Calculated properties

CaP₂O₄ [I4/mmm, tetragonal] / PBEsol / volume 11.7 A^3/atom
beta-Y2NCl3 [C2/m], +1.2% uniaxial strain along [010] / r²SCAN / volume 23.0 A^3/atom [observed: unstrained Y2NCl3 (C2/m): volume = 21.86 Å³/atom (diffraction)]
C₆H₁₀O₃ [P3₂, trigonal], external pressure of 8 GPa / HSE06+D3(BJ) / volume 6.4 A^3/atom [observed: C6H10O3 (P32) at ambient pressure: volume = 8.81 Å³/atom (180 K, diffraction)]
Cd₂SeTe [P4/nmm, tetragonal], uniaxial [100] strain of -1.5% / r²SCAN / volume 25.6 A^3/atom
FePt₃Ni₁₂ [P4/mmm, tetragonal], external pressure of 6 GPa / r²SCAN / volume 11.3 A^3/atom
NbTe [P6₃/mmc, hexagonal] / AM05 / volume 23.1 A^3/atom
MgLaNi₂Ga₂ [P3̄m1, trigonal], (0001) plane strained biaxially by +0.8% / PBEsol / volume 17.7 A^3/atom
Nb₂O₅ [C2/m, monoclinic] / r²SCAN / volume 17.2 A^3/atom [observed: Nb2O5 (C2/c): volume = 11.91 Å³/atom (diffraction)]
CdSn3O4 [I4mm], at 4 GPa / HSE06+D3 / volume 15.5 A^3/atom
MgHgTe₂ [Pmn2₁, orthorhombic], uniaxial [010] strain of -1.5% / rSCAN / volume 34.5 A^3/atom
SrCd₂Sn₂ [P2₁/m, monoclinic] / r2SCAN+SOC / volume 28.2 A^3/atom
Ni₈Zn₅HgGe₂ [Cmmm, orthorhombic], (001) plane strained biaxially by +1.6% / SevenNet-0 (machine-learned potential) / volume 12.8 A^3/atom
In₅NAs₃Sb [R3m, rhombohedral] / PBEsol / volume 26.6 A^3/atom
Nb₅W₄ [I4/mmm, tetragonal], (001) plane strained biaxially by -1% / MACE-MPA-0 (machine-learned potential) / volume 17.0 A^3/atom
CdI2-type SiS₂ [P3̄m1, trigonal] / r2SCAN+D3(BJ) / volume 18.1 A^3/atom [observed: SiS2 (I-42d): volume = 21.34 Å³/atom (diffraction)]
Y₂N [P6₃mc, hexagonal] / r²SCAN / volume 21.1 A^3/atom
FeNi₂Sb [Fm3̄m, cubic] / r²SCAN (remark: not the ground state) / volume 13.3 A^3/atom
AuSnSb [P2₁3, cubic] / PBEsol / volume 24.3 A^3/atom
TiSn₂S₃Se₃ [R3, rhombohedral] / rev-vdW-DF2 / volume 23.7 A^3/atom
AlSnO₃ [P3̄1m, trigonal] / PBEsol / volume 13.9 A^3/atom
CSe₂ [P4₂/mnm, tetragonal], initial structure: P42/mnm / optB88-vdW / volume 30.0 A^3/atom
Nb7Ge [I4/mmm], -1.5% uniaxial strain along [110] / PBEsol / volume 17.1 A^3/atom
WO3 [Pbcn], +2.4% uniaxial strain along [001] / r²SCAN / volume 13.6 A^3/atom [observed: unstrained WO3 (P21/c): volume = 13.24 Å³/atom (diffraction)]
ZnP₂ [R3m, rhombohedral], (112̄0) plane strained biaxially by +1% / BEEF-vdW / volume 16.8 A^3/atom [observed: unstrained ZnP2 (P43212): volume = 19.82 Å³/atom (diffraction)]